Computed values

Task: estimate the vdW-DF3-opt2 result for trigonal Sb3Te2S [#164].
Answer: volume 30.0 Å³ per atom

Task: estimate the r²SCANh result for bixbyite-type Ti2O3.
Answer: volume 10.9 Å³ per atom
In the lab, Ti2O3 (R-3c) shows a volume of 10.53 Å³/atom (diffraction).

Q: What does r2SCAN meta-GGA give for CsBeVS3 [Pnma]?
A: The volume is 22.5 Å³ per atom.

Q: What does r2SCAN meta-GGA give for Sc4N [R-3m]?
A: The volume is 19.4 Å³ per atom.

Q: What does r2SCAN meta-GGA give for cubic MnThN3 [#221]?
A: The volume is 11.1 Å³ per atom.

Task: estimate the r2SCAN meta-GGA result for tetragonal Sc3Ge [#82].
Answer: volume 22.0 Å³ per atom

Task: estimate the r2SCAN meta-GGA result for orthorhombic Co4NiIr5 [#38].
Answer: volume 12.9 Å³ per atom

Q: What does r2SCAN meta-GGA give for FeCo2Be2Si [P-3m1]?
A: The volume is 9.3 Å³ per atom.

Task: estimate the r2SCAN meta-GGA result for tetragonal TiVCo [#129].
Answer: volume 13.5 Å³ per atom

Q: What does r2SCAN meta-GGA give for orthorhombic Sr3LaScAs4 [#62]?
A: The volume is 30.9 Å³ per atom.

Task: estimate the r2SCAN meta-GGA result for monoclinic CaIrO3F [#14].
Answer: volume 12.7 Å³ per atom

Task: estimate the r2SCAN meta-GGA result for trigonal BiIr2O6 [#162].
Answer: volume 12.8 Å³ per atom

Task: estimate the r2SCAN meta-GGA result for YCu3O3 [Pccn].
Answer: volume 13.6 Å³ per atom

Task: estimate the r2SCAN meta-GGA result for Na4WSe4S [P21/c].
Answer: volume 27.2 Å³ per atom

Task: estimate the r2SCAN meta-GGA result for monoclinic La3Rh2Ge4 [#12].
Answer: volume 22.3 Å³ per atom

Q: What does r2SCAN meta-GGA give for orthorhombic TiCrAs [#62]?
A: The volume is 14.9 Å³ per atom.

Q: What does r²SCAN+rVV10 give for MgNi5As4 [C2/m]?
A: The volume is 13.9 Å³ per atom.

Task: estimate the r2SCAN meta-GGA result for orthorhombic Cr3Ni3Pd [#63].
Answer: volume 12.3 Å³ per atom

Q: What does r2SCAN meta-GGA give for tetragonal BeSiP2 [#122]?
A: The volume is 16.7 Å³ per atom.

Task: estimate the r2SCAN meta-GGA result for orthorhombic Bi2Fe2O7 [#46].
Answer: volume 12.3 Å³ per atom

Q: What does r2SCAN meta-GGA give for BaSrGa2Se5 [P-1]?
A: The volume is 30.6 Å³ per atom.

Q: What does r2SCAN meta-GGA give for tetragonal SrMn2SiAs [#107]?
A: The volume is 20.0 Å³ per atom.

Task: estimate the r2SCAN meta-GGA result for monoclinic Mo2PdCu [#4].
Answer: volume 14.5 Å³ per atom

Q: What does r²SCAN+U+rVV10 give for triclinic CrTiF8 [#2]?
A: The volume is 12.1 Å³ per atom.

Task: estimate the r2SCAN meta-GGA result for tetragonal Mg2ZrCr [#129].
Answer: volume 20.3 Å³ per atom

Task: estimate the r2SCAN meta-GGA result for cubic Os2FeSi [#225].
Answer: volume 12.9 Å³ per atom

Q: What does r²SCAN+rVV10 give for Co3Bi [P-3]?
A: The volume is 16.9 Å³ per atom.

Q: What does r²SCAN+rVV10 give for PdAs2S4 [P-3m1]?
A: The volume is 18.7 Å³ per atom.

Q: What does r2SCAN meta-GGA give for BaSeO2(SO4) [P21]?
A: The volume is 17.3 Å³ per atom.

Q: What does r2SCAN meta-GGA give for tetragonal NbV4Ga3 [#123]?
A: The volume is 14.9 Å³ per atom.

Q: What does r²SCAN+U+rVV10 give for trigonal CoMoF7 [#147]?
A: The volume is 12.9 Å³ per atom.

Q: What does r2SCAN meta-GGA give for Cu2Ge2O5 [Pnma]?
A: The volume is 16.1 Å³ per atom.